{"compound": "Na2As7Te12", "space_group": "C2/m", "system": "compare: mixture", "method": "DFT-PBEsol", "V0 (PBEsol) [Å³/atom]": 27.03, "PBEsol formation energy [eV atom⁻¹]": -0.106}
{"compound": "InAs3O9", "space_group": "P-1", "method": "DFT-r2SCAN", "E_f [eV atom⁻¹]": -1.37}
{"compound": "Ba3GeO5", "space_group": "P4/ncc, No. 130", "method": "DFT-HSE06", "E_f [eV atom⁻¹]": -2.56}
{"compound": "La16TbIr15O48(0 1 -2) surface", "space_group": "P1, No. 1", "method": "DFT-r2SCAN", "remark": "may be polar", "E_surf [J/m²]": 1.47}
{"compound": "2H-SiC", "method": "r2SCANh", "calculated bandgap [eV]": 3.23, "expt.": "band gap 3.33 eV (optical)"}
{"compound": "BaAg2SiSe3S", "space_group": "Cm", "method": "DFT-r2SCAN", "density [g/cm³]": 5.29, "formation energy ΔEcp relative to the most competing phases [meV atom⁻¹]": 10, "cohesive energy per atom [eV atom⁻¹]": 3.83}
{"compound": "La6TeI10(0 1 0) surface", "space_group": "P-1, No. 2", "method": "DFT-r2SCAN", "remark": "on (010), next to La", "r²SCAN barrier height Eb for dissociative chemisorption of gaseous H2 [eV]": 1.03, "kinetic barrier to dissociation of surface-bound H2 with the r2SCAN meta-GGA [eV]": 1.19, "r2SCAN TS energy for H2 dissociation relative to the gas-phase molecule and clean surface [eV]": 1.03}
{"compound": "AcRh2Si2", "space_group": "P21/c", "system": "(100) surface", "method": "DFT-r2SCAN", "E_surf [J/m²]": 1.53}
{"compound": "Bi2Ge3Se6", "space_group": "C2/m, No. 12", "method": "r2SCAN+D4", "cell volume per atom [Å³/atom]": 26.5}
{"compound": "MnTi2O5", "space_group": "Pbam", "method": "DFT-HSE06", "calculated minimum direct band gap [eV]": 3.08}
{"compound": "LaPtIn", "space_group": "P-62m, No. 189", "method": "DFT-r2SCAN", "E_f [eV atom⁻¹]": -1.10}
{"compound": "wurtzite InN", "system": "H in an interstitial position", "method": "r2SCAN, against HSE06's band edges", "E_f(H_i⁺, EF = E_VBM) [eV]": -0.11}